Computed values

* tetragonal LaScAl2O6 in No. 123, fixed LaYAl2O6 cell: PBE electron effective mass 0.84 m_e
* orthorhombic HfZrNbN3 in No. 44, (100)-plane biaxial strain: +2.25%: PBE near-Fermi-level density of states (DOS, window half-width ≈ 0.2 eV) 0.370 states/eV per atom, elastic strain energy 17.94 meV per atom, mean in-plane stress σ∥ (positive = tensile) 10.73 GPa
* Na5Cd2As3 in I4/mmm: LDA mean atomic volume 22.3 Å^3/atom
* YSc4InN6 in Cm, -1.5% uniaxial strain along [010]: LDA orientationally averaged effective hole mass (harmonic average) 0.373 m_e
* zinc-blende InP in F-43m, +2% uniaxial strain along [111], other dimensions held: r2SCAN+rVV10 electron effective mass 0.07 m_e; vs measured: unstrained InP (F-43m): electron mass = 0.078 m_e (Γ valley)
* L10 NiCu in P4/mmm: r2SCAN mean atomic volume 10.9 Å^3/atom
* trigonal Pb2Si4CGe5 in No. 156: PET-OMat-S (machine-learned potential) C44 6.91 GPa
* monoclinic YSc2GaN4 in No. 8: PBEsol lattice parameter along the a axis 10.47 angstrom, b 3.180 angstrom, c-axis lattice parameter 5.674 angstrom, ρ_calc 5.406 g cm⁻³, mean NN distance 2.159 angstrom, ∠(a, c) of the conventional cell 97.95 deg
* tetragonal MoWO6 in No. 99, (110)-plane biaxial strain: +1.2%: WC (remark: doubtful: the cells may differ in a second way, such as a distortion that only some of them made, so their differences needn't come from the stated change) elastic strain energy 4.451 meV per atom
* trigonal ScGe2SbTe5 in No. 156, (0001)-plane biaxial strain: +2.4%: GLLB-SC orientationally averaged effective hole mass (harmonic average) 0.133 m_e
* rhombohedral InGaAs2 in No. 160, fixed InGaSb2 cell: CHGNet 0.3.0 (machine-learned potential) (remark: without LO-TO splitting) top zone-centre optical mode 161 cm^-1
* SrHfO3 in Imma, +1% uniaxial strain along [100], other dimensions held: HSE06@PBE calculated minimum direct band gap 5.948 eV; vs measured: SrHfO3 (Pnma): band gap = 6.1 eV (film, spectroscopic ellipsometry)
* tetragonal WReO6 in No. 123, +1% [001] uniaxial strain: PET-OMAD-S (machine-learned potential) elastic strain energy 2.476 meV per atom, uniaxial stress (+ tensile, − compressive) 5.851 GPa
* InGaSSe, sheet: PBE (remark: doubtful) VBM depth below vacuum 6.03 eV
* trigonal Hf2SnS6 in No. 164: HSE06@PBE calculated energy band gap 1.74 eV
* PbZnTe2, sheet: PET-MAD-S 1.6 (machine-learned potential) (remark: without LO-TO splitting) top zone-centre optical mode 210 cm^-1